Calculated properties

formula; symmetry; case; method; remark; result; measured
HgK₂Se₄Si; I4̄2m, No. 121; -; DFT-PBEsol; without LO-TO splitting; highest Γ-point phonon frequency 390 cm^-1; -
strontium calcium mercury phosphide (SrCaHgP₂); Cmc2₁, No. 36; -; DFT-r2SCAN; -; m_e* 0.18 m_e; -
YZrIr2Al; I-4m2; +2.4% uniaxial strain along [001]; DFT-PBEsol; -; cell volume per atom 19.6 Å^3/atom; -
intermetallic PdRh₃; P4/mmm, No. 123; -; DFT (LDA); doubtful: it includes the strain energy of another functional's geometry; enthalpy of formation 0.06 eV/atom; -
intermetallic CdPdAu₆; I4/mmm, No. 139; -; DFT-PBEsol; -; cell volume per atom 16.9 Å^3/atom; -
platinum rhodium boride (PtRhB₂); I4̄m2, No. 119; at 4.5 GPa; PET-MAD-S 1.6 (machine-learned potential); -; cell volume per atom 13.0 Å^3/atom; -
ordered Mg₀.₂Hg₀.₄Zn₀.₄Te; Imm2, No. 44; -; PBEsol+D3(BJ)+U; -; reciprocal of the direction-averaged inverse hole effective mass 0.157 m_e; -
lithium palladium germanide (Li₄Pd₄Ge); I4/mmm, No. 139; -; DFT-HSE06; without LO-TO splitting; highest Γ-point phonon frequency 435 cm^-1; -
cobalt gallium germanide (Co₂GaGe); Fm3̄m, No. 225; +1.5% biaxial strain in the (001) plane; DFT-HSE06; -; theoretical E_gap 0.00 eV; -
AsGeMgP; I2₁2₁2₁, No. 24; -; DFT-PBEsol; -; softest optical mode frequency at q = 0 (negative if unstable) 79.51 cm^-1; -
zinc-blende cupric oxide; -; +1.2% uniaxial strain along [110]; MS-B86bl; -; cell volume per atom 11.5 Å^3/atom; unstrained CuO (C2/c): volume = 10.11 Å³/atom (diffraction)
SrMg4Sc; F-43m; -; PET-OMat-S (machine-learned potential); -; enthalpy of formation 0.01 eV/atom; -
MoPt2-type Pt₂W; -; at 8 GPa; rev-vdW-DF2; -; cell volume per atom 14.9 Å^3/atom; -
CLaN₂O₂Sc; P3m1, No. 156; -; DFT-PBEsol; doubtful; m_e* 1.60 m_e; -
Sn2PtS4Se2; C2/m; +1% biaxial strain in the (100) plane; rev-vdW-DF2; -; "energy relative to the unstrained structure 0.905 meV atom⁻¹; average in-plane normal stress (+ tensile, − compressive) 0.624 GPa"; -
Sc2InGaN4; P2/m; +1.6% biaxial strain in the (001) plane; DFT (LDA); -; theoretical lowest direct bandgap 1.731 eV; -
stannite-type copper zinc germanium selenide; -; -3.6% uniaxial strain along [100], other dimensions held; DFT-r2SCAN; -; softest optical mode frequency at q = 0 (negative if unstable) 57.86 cm^-1; -
Cd₃S₆SeZn₄; R3m, No. 160; -; DFT (LDA); -; reciprocal of the direction-averaged inverse hole effective mass 0.327 m_e; -
magnesium cadmium mercury sulfide (Mg₂CdHg₄S₇); R3m, No. 160; -; mTASK; -; theoretical E_gap 1.23 eV; -
Ge₆SSeTe₄; P3m1, No. 156; -3% biaxial strain in the (0001) plane, other dimensions held; rMS-RPBEl; doubtful: so small a gap may close between the k-points; theoretical E_gap 0.02 eV; -
intermetallic Hf₂RuPd; Fm3̄m, No. 225; -; DFT-HSE06; doubtful: it includes the strain energy of another functional's geometry; enthalpy of formation -0.78 eV/atom; -
ordered LaIn₀.₅Ga₀.₅; Fm3̄m, No. 225; -; rMS-RPBEl; -; cell volume per atom 29.0 Å^3/atom; -
copper tin antimonide (CuSnSb); P3m1, No. 156; -; SevenNet-l3i5 (machine-learned potential); "doubtful: it relaxed to a cell whose proportions differ from the given one's by over 8%; without LO-TO splitting"; highest Γ-point phonon frequency 153 cm^-1; -
OS₅SrTa₂; Cm, No. 8; -; DFT-HSE06; doubtful; reciprocal of the direction-averaged inverse hole effective mass 0.740 m_e; -